Calculated properties

Calculations on rhombohedral BeZnS₂ (R3m) (+2% biaxial strain parallel to (0001)) with HSE06+D3(BJ) yield a calculated direct gap E_g,dir of 4.525 eV. Calculations on γ-silver iodide (+3% biaxial strain parallel to (001)) with GW (G0W0 from PBE) yield a calculated direct gap E_g,dir of 2.274 eV. In the lab, unstrained AgI (zincblende, F-43m) shows a band gap of 2.8 eV. With DFT-r2SCAN, we obtain for cubic barium zirconate (initial space group Amm2) a calculated direct gap E_g,dir of 3.959 eV. As measured, BaZrO3 (Pm-3m) has a smallest direct gap of 4.89 eV (cubic perovskite, UV-visible transmittance). With HSE06@PBE, we obtain for tetragonal MgGeO₂ (P4mm) (at 1.5 GPa) a calculated direct gap E_g,dir of 2.472 eV. With GW (G0W0 from PBE), we obtain for rhombohedral germanium selenide (remark: doubtful: the step to a band edge, which was taken from another method's bands, may not hold here) a calculated direct gap E_g,dir of 0.182 eV. In experiments on GeSe (Pnma), the smallest direct gap is 1.15 eV (single crystal, room-temperature absorption). Calculations on GeSiO4 (P21) (at 12 GPa) with HSE06@PBE yield a calculated direct gap E_g,dir of 5.986 eV. Calculations on triclinic InGa₃Al₂P₂As₄ (P1) (uniaxial strain ∥ [100]: -1%) with HSE06@PBE yield a calculated direct gap E_g,dir of 1.823 eV. With PBE+D3, we obtain for rhombohedral ordered Cd₀.₂₅Zn₀.₇₅S₀.₇₅Se₀.₂₅ (R3m) (+3% biaxial strain parallel to (0001)) a calculated direct gap E_g,dir of 1.243 eV. With DFT-HSE06, we obtain for trigonal ScCu₂InO₄ (P-3m1) (uniaxial strain ∥ [1-100]: +2%) a calculated direct gap E_g,dir of 2.820 eV. With DFT-PBE, we obtain for monoclinic ordered Al₀.₅Ga₁.₅O₃ (Cm) a calculated direct gap E_g,dir of 2.473 eV. As measured, Al0.5Ga1.5O3 (alloy, monoclinic beta, C2/m) has a band gap of 5.15 eV (film, XPS energy loss onset). With GW (G0W0 from PBE), we obtain for tetragonal barium titanate (uniaxial strain ∥ [100]: +2%) a calculated direct gap E_g,dir of 3.708 eV. Experiment gives unstrained BaTiO3 (tetragonal, P4mm) a smallest direct gap of 3.05 eV (single crystal, 298 K, from k^2 extrapolation, optical absorption edge). With revPBE, we obtain for rutile TiO2 (P42/mnm) (+1.2% uniaxial strain along [001]) a calculated direct gap E_g,dir of 1.827 eV. Experimentally, unstrained TiO2 (rutile, P42/mnm) has a smallest direct gap of 3.2 eV. Calculations on monoclinic ordered SnS₀.₅Se₀.₂₅Te₀.₂₅ (C2/m) (with the lattice vectors of Pb₄S₂SeTe) with DFT-r2SCAN (remark: doubtful: the gap is so narrow that the bands may be crossed or inverted) yield a calculated direct gap E_g,dir of 0.081 eV. With DFT-r2SCAN, we obtain for orthorhombic ordered In₀.₆Al₀.₄As₀.₄Sb₀.₆ (Imm2) (uniaxial strain ∥ [001]: -3%) a calculated direct gap E_g,dir of 0.429 eV. Calculations on triclinic Al₅InAs₃P₃ (P1) (uniaxially strained by +3.6% along [100], zero transverse strain) with PBE0@PBE yield a calculated direct gap E_g,dir of 2.995 eV. With HSE06@PBE, we obtain for monoclinic KLaSiS₄ (P2₁/m) (uniaxial strain ∥ [100]: -1.5%) a calculated direct gap E_g,dir of 3.891 eV. Calculations on hexagonal SrHfSi₃O₉ (P-6c2) (with the lattice vectors of BaHfSi₃O₉) with HSE06@PBE yield a calculated direct gap E_g,dir of 6.487 eV. With HSE06@PBE, we obtain for 3R-WS2 (R3m) (+2% uniaxial strain along [0001], other dimensions held) a calculated direct gap E_g,dir of 2.466 eV. When unstrained WS2 (3R, R3m) is measured, the smallest direct gap is 2.06 eV (77 K, A exciton transition energy, exciton binding not added). With HSE06@PBE, we obtain for tetragonal MgAg₂SiS₄ (I-4) (+3% biaxial strain parallel to (001)) a calculated direct gap E_g,dir of 3.047 eV. Calculations on Rb2Pd3Se4 (Fddd) with HSE06@PBE yield a calculated direct gap E_g,dir of 1.803 eV. Calculations on MoSTe (R3m) (+2% uniaxial strain along [1-100], other dimensions held) with HSE06@PBE yield a calculated direct gap E_g,dir of 1.755 eV. With DFT-PBE, we obtain for 3R-molybdenum disulfide (R3m) (uniaxial strain ∥ [11-20]: +0.8%) a calculated direct gap E_g,dir of 1.735 eV. Calculations on cubic ordered SrZr₀.₅Ti₀.₅O₃ (Fm-3m) (with the lattice vectors of Ba₂ZrTiO₆) with HSEsol yield a calculated direct gap E_g,dir of 3.661 eV. With HSE06@PBE, we obtain for defect chalcopyrite zinc gallium selenide (under +2.25% shear between [110] and [001]) a calculated direct gap E_g,dir of 2.307 eV. Experiment gives unstrained ZnGa2Se4 (defect chalcopyrite, I-4) a band gap of 2.2 eV (298 K, approximate).